First-principles data

According to DFT (r2SCAN), Ni3Pd (I4/mmm) has a magnetic moment of 0.67 μB/atom. Experimentally, Ni0.75Pd0.25 (alloy, Fm-3m) has a saturation moment per atom of 0.59 μB.